First-principles data

HfVMoN [P4/nmm] | DFT (r2SCAN) | maximum on-site magnetic moment 1.03 Bohr magnetons | saturation magnetization 0.28 T | modulus of the electron spin polarization P(EF) 17 % | ferromagnetic stabilization energy relative to the lowest competing magnetic order 41.5 meV per magnetic atom
Co2Rb4F11 [I4mm] | r²SCAN+U (remark: the magnetic order is undecided) | maximum on-site magnetic moment 0.91 Bohr magnetons | saturation magnetization 0.04 T | ferromagnetic stabilization energy relative to the lowest competing magnetic order 0.0 meV per magnetic atom
Co2CsClF5 [Cc] | DFT (r2SCAN) | maximum on-site magnetic moment 2.86 Bohr magnetons | saturation magnetization 0.00 T | modulus of the electron spin polarization P(EF) 0.0 % | ferromagnetic stabilization energy relative to the lowest competing magnetic order -62 meV per magnetic atom
Cu3Cl4 [P-43m] | DFT (r2SCAN) | maximum on-site magnetic moment 0.25 Bohr magnetons | saturation magnetization 0.08 T | modulus of the electron spin polarization P(EF) 85 % | ferromagnetic stabilization energy relative to the lowest competing magnetic order 5.5 meV per magnetic atom
VCs2Cl6 [I4/mmm] | r²SCAN+U+rVV10 (remark: the magnetic order is undecided) | maximum on-site magnetic moment 0.97 Bohr magnetons | saturation magnetization 0.05 T | ferromagnetic stabilization energy relative to the lowest competing magnetic order 0.0 meV per magnetic atom
ZnCuKF6 [Imma] | DFT (r2SCAN) | maximum on-site magnetic moment 1.17 Bohr magnetons | saturation magnetization 0.00 T | ferromagnetic stabilization energy relative to the lowest competing magnetic order -81 meV per magnetic atom
sodium ozonide [Imm2] | r²SCAN+rVV10 | maximum on-site magnetic moment 0.30 Bohr magnetons | saturation magnetization 0.00 T | ferromagnetic stabilization energy relative to the lowest competing magnetic order -6 meV per magnetic atom
manganese [Cmcm] | DFT (r2SCAN) | maximum on-site magnetic moment 3.78 Bohr magnetons | saturation magnetization 0.00 T | modulus of the electron spin polarization P(EF) 0.0 % | ferromagnetic stabilization energy relative to the lowest competing magnetic order -213.3 meV per magnetic atom; vs measured: Mn (I-43m): ordered moment = 0.6 μB (for Mn)
La3Ce4Th4 [I4/mmm] | DFT (r2SCAN) | maximum on-site magnetic moment 1.07 Bohr magnetons | saturation magnetization 0.00 T | modulus of the electron spin polarization P(EF) 0.0 % | ferromagnetic stabilization energy relative to the lowest competing magnetic order -19 meV per magnetic atom
MnTe2 [R-3m] | DFT (r2SCAN) | maximum on-site magnetic moment 3.64 Bohr magnetons | saturation magnetization 0.43 T | modulus of the electron spin polarization P(EF) 68 % | ferromagnetic stabilization energy relative to the lowest competing magnetic order 15 meV per magnetic atom; vs measured: MnTe2 (cubic, Pa-3): ordered moment = 5 μB (for Mn, 4.2 K)
copper oxyselenite [R3m] | DFT (r2SCAN) | maximum on-site magnetic moment 0.63 Bohr magnetons | saturation magnetization 0.00 T; vs measured: Cu2O(SeO3) (P213): ordered moment = 0.61 μB (for Cu, total ordered moment per Cu, two-sublattice ferrimagnetic model, neutron powder diffraction), net moment = 0.143 μB/atom (at 2 K, by SQUID magnetometry, on a single crystal)
barium cuprate [Cmcm] | DFT (r2SCAN) | maximum on-site magnetic moment 0.47 Bohr magnetons | saturation magnetization 0.00 T | ferromagnetic stabilization energy relative to the lowest competing magnetic order -72 meV per magnetic atom